We ran DFT-PBEsol on Ga2InP3 in P3m1 and found that its formation energy is -0.3 eV per atom. When B6P in R-3m, rhombohedral ((0001) plane strained biaxially by +2.4%) is calculated with WC, the mean electron effective mass is 0.37 electron masses. When MgGeN2 in P3m1 is calculated with GW (G0W0 from PBEsol), the calculated smallest direct gap is 1.304 eV. Measurements on MgGeN2 (Pna21) find a band gap of 4.28 eV (film, optical transmittance). When zincblende CdS is calculated with DFT-PBEsol, the shear modulus (Hill average) is 17.68 GPa, the Young's modulus (Hill average) is 48.42 GPa, the elastic constant C11 is 74.72 GPa, the elastic constant C12 is 55.50 GPa and the elastic constant C44 is 26.56 GPa. When CdS (P63mc) is measured, the shear modulus is 15 GPa and the Young's modulus is 45 GPa. When tetragonal BaO2 in I4/mmm is calculated with PBE0@PBE, the calculated smallest direct gap is 4.659 eV. We ran DFT-PBEsol on BeZnS2 in P3m1, trigonal and found that its lowest optical phonon at the zone centre (negative if imaginary) is 108.4 cm⁻¹, its mean electronic relative permittivity is 5.705 and its long-wavelength refractive index (mean over directions) is 2.388. We ran DFT-PBE on rocksalt SrTe in Fm-3m, cubic and found that its mean electron effective mass is 0.36 electron masses. When NaCl-type ZnS is calculated with DFT-PBEsol, the formation energy is -0.6 eV per atom. In experiments on ZnS (sphalerite, F-43m), the formation enthalpy is -202.9 kJ/mol, or -1.051 eV/atom (298 K). When TiTaRuAl in P4mm is calculated with DFT-PBE, the formation energy is -0.3 eV per atom. We ran DFT-PBEsol on Li2PtCl6 in Fm-3m, cubic and found that its mean electron effective mass is 0.51 electron masses. When half-Heusler MgAuSn in F-43m is calculated with PET-OMAD-S (machine-learned potential), the bulk modulus is 72 GPa. We ran DFT-PBEsol on rock-salt ScSb in Fm-3m (at 6 GPa) and found that its calculated band gap is 0.0 eV. We ran HSEsol on ScGaAlN3 in P3m1 (on the lattice of ScInAlN3) and found that its calculated band gap is 2.5 eV. We ran vdW-DF-C09 on TiCd in P4/nmm, tetragonal (ε_biax = +3% in the (001) plane, all other strains zero) and found that its density of states within about 0.2 eV of the Fermi level is 0.709 states/eV per atom, its mean Fermi velocity is 3.132 10⁵ m/s and its mean in-plane stress, positive in tension is 5.994 GPa. We ran DFT-PBEsol on antifluorite Mg2Si (+3% [111] uniaxial strain, lateral dimensions fixed) and found that its energy relative to the unstrained cell is 6.522 meV/atom and its uniaxial stress, positive in tension is 3.184 GPa. When rutile SnO2 in P42/mnm (+1.5% biaxial strain in the (001) plane) is calculated with rigid-ion Morse (force field), the energy relative to the unstrained cell is 6.707 meV/atom and the mean in-plane stress, positive in tension is 5.828 GPa. We ran SCAN on HfWTiC in P-6m2, hexagonal and found that its density of states within about 0.2 eV of the Fermi level is 0.842 states/eV per atom. We ran DFT-PBEsol on InOF in R-3m, rhombohedral (remark: without LO-TO splitting) and found that its highest zone-center phonon frequency is 477 cm⁻¹. We ran PET-OMat-S (machine-learned potential) on NbMoCN in P3m1, trigonal and found that its elastic constant C44 is 189.7 GPa, its Poisson's ratio (Hill average) is 0.267, its longitudinal speed of sound in a polycrystal is 8.034 km/s, its transverse speed of sound in a polycrystal is 4.531 km/s and its elastic Debye temperature is 676.7 K. We ran GW (G0W0 from PBE) on ordered Sc0.25Al0.75N in P3m1, trigonal (cell parameters taken from GaAl3N4) and found that its calculated band gap is 4.4 eV. We ran EAM (force field) on CsCl-type MgPd in Pm-3m and found that its elastic constant C11 is 93.07 GPa, its elastic constant C12 is 102.1 GPa and its elastic constant C44 is 72.29 GPa. When vacancy-ordered double perovskite Cs2TiCl6 ((001) plane strained biaxially by -0.8%) is calculated with DFT-PBEsol, the energy relative to the unstrained cell is 0.383 meV/atom and the mean in-plane stress, positive in tension is -0.159 GPa. When half-Heusler ZrPdSn is calculated with GLLB-SC, the mean electron effective mass is 0.43 electron masses. We ran GLLB-SC on ScAlN2 in P-4m2 (-0.75% biaxial strain in the (100) plane) and found that its calculated band gap is 4.4 eV. We ran r2SCAN+rVV10 on Li4H3Cl in Pm-3m, cubic (remark: doubtful: it includes the strain energy of another functional's geometry) and found that its formation energy is -0.8 eV per atom. When TaHfC2 in P-3m1, trigonal is calculated with DFT (LDA) (remark: without LO-TO splitting), the highest zone-center phonon frequency is 657 cm⁻¹. We ran DFT-PBEsol on bcc V and found that its bulk modulus is 197 GPa. When it is measured, the bulk modulus is 155 GPa (bcc). We ran DFT-PBEsol on ordered ZrTa0.5Nb0.5N2 in P-6m2, hexagonal and found that its lattice constant a is 3.039 Å, its lattice constant c is 11.04 Å, its density is 9.635 g/cm³ and its mean distance to the nearest neighbour is 2.212 Å. We ran DFT-PBEsol on face-centered cubic Al ((111) plane strained biaxially by -0.8%) and found that its density of states within about 0.2 eV of the Fermi level is 0.390 states/eV per atom, its mean Fermi velocity is 14.96 10⁵ m/s, its Drude plasma energy (mean over directions) is 12.40 eV, its Drude plasma energy (in the basal plane) is 12.30 eV, its Drude plasma energy (along c) is 12.59 eV and its resistivity times mean free path, ρλ (mean over directions) is 5.053 10⁻¹⁶ Ω m². In experiments on unstrained Al (Fm-3m), the plasma energy is 12.3 eV (Drude fit to optical data), the plasma energy is 12.5 eV (298 K, intraband Drude strength, optical) and the product of resistivity and mean free path is 7.6 10⁻¹⁶ Ω m² (single crystal, by Fuchs' model, residual resistivity against thickness). When CdCl2-type CdBr2 is calculated with PBE+D3(BJ) (remark: doubtful), the lattice thermal conductivity along the c axis at 300 K is 0.685 W/(m K). We ran DFT (LDA) on PdAsS in P213, cubic and found that its calculated band gap is 0.0 eV. When Nb in Im-3m (at 5 GPa) is calculated with DFT-PBE, the density of states within about 0.2 eV of the Fermi level is 1.431 states/eV per atom, the mean Fermi velocity is 5.895 10⁵ m/s, the Drude plasma energy (mean over directions) is 9.654 eV and the resistivity times mean free path, ρλ (mean over directions) is 3.753 10⁻¹⁶ Ω m². Experimentally, Nb (Im-3m) at ambient pressure has a plasma energy of 7.21 eV (from infrared Drude fit, optical) and a product of resistivity and mean free path of 3.72 10⁻¹⁶ Ω m² (the material constant of Mayadas et al.).